Calculated properties

Calculations on AgAlCOCl4 (P-1) with rVV10 yield a G_VRH of 5.11 GPa, a polycrystalline Young's modulus (Hill) of 13.41 GPa, a max. Γ phonon freq. (computed cell) of 2108 1/cm and a νH of 0.312.
With vdW-DF, we obtain for BiSbSTeSe (Cm) (-1% biaxial strain in the (100) plane) a calculated minimum vertical band gap of 0.499 eV.
Calculations on Ba3P2O8 (R-3m) with r²SCAN yield a wavenumber of the lowest-lying optical phonon at the Brillouin zone centre (negative if imaginary) of 66.84 1/cm, a Tr(κL)/3 at 300 K of 2.005 W m-1 K-1, a κ_lat ⊥ c at 300 K of 1.816 W m-1 K-1, a c-axis lattice thermal conductivity at 300 K of 2.384 W m-1 K-1 and an orientation-averaged phonon thermal conductivity at 300 K for isotopically pure material of 2.011 W m-1 K-1.
With GGA-PBEsol, we obtain for PdAu2Ga (Fmmm) a bulk elastic modulus of 159 GPa.
With HSE06+D3(BJ), we obtain for 3R-MoSSe (R3m) (at 4 GPa) a calculated E_gap of 0.89 eV. When MoSSe (Janus 1H monolayer, P3m1) is measured, the optical gap is 1.75 eV (monolayer, 77 K, photoluminescence).
Calculations on NbCo2Zn (Fm-3m) (+2.4% biaxial strain in the (001) plane, other dimensions held) with r²SCAN yield a net magnetic moment μ of 0.28 μ_B/atom.
Calculations on sodium indate (NaInO2) (R-3m) with GGA-PBEsol (remark: without LO-TO splitting) yield a highest-frequency Γ mode without LO–TO splitting of 474 1/cm.
Calculations on Ba3SiSe4O (R3m) with r²SCAN yield a volume of 30.9 Å3/atom.
Calculations on Hg2Cd2Se3Te (Pm) (-0.75% biaxial strain in the (100) plane) with Stillinger-Weber (force field) yield a volume of 29.1 Å3/atom.
With r²SCAN, we obtain for Mn2AlPb (I4mm) a density ρ of 8.973 g cm⁻³, a nearest-neighbor distance averaged over all atoms of 2.538 angstrom, a cell parameter a of 2.909 angstrom, a cell parameter along the c axis of 15.04 angstrom and a mean bond length between the Pb site and its 10 nearest neighbours of 2.912 angstrom.
With rVV10, we obtain for Mo2SSe2Te (P3m1) a volume of 21.8 Å3/atom.
With GGA-PBEsol, we obtain for Y6SbAs3Se2 (C2) a wavenumber of the lowest-lying optical phonon at the Brillouin zone centre (negative if imaginary) of 85.72 1/cm.
Calculations on GaAl3As3Sb (Cm) (-1.5% biaxial strain in the (100) plane, other dimensions held) with GGA-PBEsol yield a calculated minimum vertical band gap of 0.899 eV.
Calculations on Na2PdO3 (C2/m) with r2SCAN+D3(BJ)-ATM yield a ΔEf of -1.29 eV/atom.
Calculations on Zn2SeTe (P3m1) with HISS+SOC yield a calculated E_gap of 1.51 eV. Experimentally, ZnSe0.5Te0.5 (alloy, F-43m) has a band gap of 2.3 eV.
Calculations on CGa4Cl6O (R3m) with HSE06+D3(BJ) (remark: without LO-TO splitting) yield a highest-frequency Γ mode without LO–TO splitting of 2274 1/cm.
With TM, we obtain for K2LiIrBr6 (P-3m1) (remark: doubtful) a hole eff. mass (directional harmonic avg.) of 1.978 m0.
With r²SCAN, we obtain for SiGe (Fmmm) (at 1 GPa) a distance from germanium to the furthest atom in its first coordination sphere of 2.417 angstrom and a volume change of -1.247 %.
With WC, we obtain for NaBrCl2 (R-3m) a me* of 0.86 m0.
Calculations on HfYB4 (Pmmm) with WC yield a ΔEf of -0.83 eV/atom.
Calculations on strontium orthosilicate (Sr2SiO4) (I4/mmm) with rigid-ion Morse (force field) (remark: without LO-TO splitting) yield a highest-frequency Γ mode without LO–TO splitting of 798 1/cm.
Calculations on TiPtZn (P4mm) with r²SCAN yield a ΔEf of -0.65 eV/atom.
Calculations on RuCuZn (P4/nmm) with r²SCAN yield a density ρ of 9.893 g cm⁻³, a nearest-neighbor distance averaged over all atoms of 2.534 angstrom, a cell parameter a of 2.748 angstrom, a cell parameter along the c axis of 10.22 angstrom and a mean bond length between the Zn site and its 14 nearest neighbours of 2.761 angstrom.
With HSE06, we obtain for NbV2C (Cmcm) a θD from the mean sound velocity of 697.3 K.